DFT-r2SCAN predicts that orthorhombic Fe8Hg2Al3B8 (space group #71) (remark: the magnetic order is undecided) has a magnetization M of 0.55 μB per atom.
DFT-HSE06 gives monoclinic Nb2Mo3O14 (space group #8) a calculated band-gap energy of 3.12 eV.
DFT-HSE06 predicts that CrUO5(SO4) (space group P-1) has a calculated band-gap energy of 3.32 eV.
r²SCAN+rVV10 gives Pb2CdCl2F4 (space group I4/mmm) a cell volume per atom of 17.6 Å³ per atom.
DFT-r2SCAN gives monoclinic LaIr3B2 (10-1) (space group #12) a work function Φ of 3.80 eV.
DFT-PBE predicts that hexagonal YCu2 (space group #191) has a cell volume per atom of 18.6 Å³ per atom. Experimentally, YCu2 (Imma) has a volume of 18.07 Å³/atom (diffraction).
r²SCAN predicts that H/Br-terminated Si(111) (H:Br = 2:1, ε = +1%) has an ionisation energy of 5.25 eV and an electron affinity (EA) of 4.56 eV.
DFT-PBEsol gives Sb in Cu at 337 °C and +1 GPa (remark: positive pressure is hydrostatic tension) a binding energy of a vacancy to the solute of 0.463 eV and an exchange activation energy of 0.452 eV.
DFT-r2SCAN predicts that tetragonal LaPtSi3 (space group #129) has a cell volume per atom of 18.3 Å³ per atom.
DFT-r2SCAN predicts that orthorhombic SrAgSF (space group #67) has a mass density of 5.19 g/cc, a formation energy with respect to competing phases of -19 meV atom⁻¹ and a cohesive energy Ec of 4.38 eV/atom.
r²SCAN+rVV10 predicts that trigonal CaBi2O6 (0001) (space group #162) has an IE (semilocal DFT) of 6.41 eV and a semilocal EA of 4.81 eV.
NEVPT2 predicts that monoclinic Na3Sc(BO3)2 (space group #14) has an E(⁴T_2) of Cr³⁺ of 1.93 eV and an E(⁴T_1(F)) of Cr³⁺ of 2.93 eV.